Calculated properties

When LaAgOS (P4/nmm) is calculated with PBE, the volume is 19.0 Å3/atom. Experimentally, it has a volume of 18.53 Å³/atom (diffraction).
When the point defect Ti_Sb (5-fold site) in monoclinic MnSb₂Se₄ (C2/m, monoclinic) (doped with 12.5% titanium) is calculated with rev-vdW-DF2, the ⟨dNN⟩ (dopant site, 5-fold coordination) is 2.643 Å and the ΔV/V (per-atom volumes) is -3.609 %.
We ran vdW-DF-cx on rhombohedral RuPt (R-3m, rhombohedral) (biaxial ε∥ = +1% in (0001) ∥ {111}_cubic) and found that its average DOS within approximately ±0.4 eV of the Fermi level is 1.303 states/eV per atom.
We ran EAM (force field) on Fe3Co (Pmma) (remark: without LO-TO splitting) and found that its maximum zone-center phonon frequency (no LO-TO splitting) is 320 cm-1.
We ran r²SCAN on a 2D sheet of 4H-SnS₂ (1 ML) and found that its electron affinity (EA) is 5.19 eV. When SnS2 (P-3m1) is measured, the electron affinity is 4.16 eV (single crystal, 300 K, slight surface contamination, possible band bending, XPS and IPES).
We ran HSE06 on As substituting for Se (next to 3 Cd and 1 Zn) in CdZnSe2 (P3m1) (1 in 18) and found that its net spin magnetic moment per cell is 1 Bohr magnetons and its largest on-site spin moment is 0.250 Bohr magnetons.
We ran revPBE on the (11-20) surface of RuIr (R-3m) (6.8 Å film) and found that its vacuum work function is 4.33 eV.
When cristobalite-type GeO₂ (P4₁2₁2, tetragonal) is calculated with PBE, the volume is 15.8 Å3/atom. When GeO2 (P42/mnm) is measured, the volume is 9.23 Å³/atom (diffraction).
When the tetragonal BaAl₂Te₄ (100) surface (I422, tetragonal) (film 12.7 angstroms in thickness) is calculated with PET-MAD-S 1.6+D3(BJ) (machine-learned potential), the surface energy per unit area is 0.30 J/m^2.
When Al5P4As (Imm2) is calculated with vdW-DF-cx (remark: doubtful: it includes the strain energy of another functional's geometry), the formation energy per atom is -0.58 eV atom⁻¹.
When trigonal GeSi₂C₂Sn (P3m1, trigonal) is calculated with PBEsol, the average DOS within approximately ±0.4 eV of the Fermi level is 0.138 states/eV per atom.
When Pt2CuAl (P4/mmm) is calculated with r²SCAN, the average DOS within approximately ±0.4 eV of the Fermi level is 0.207 states/eV per atom.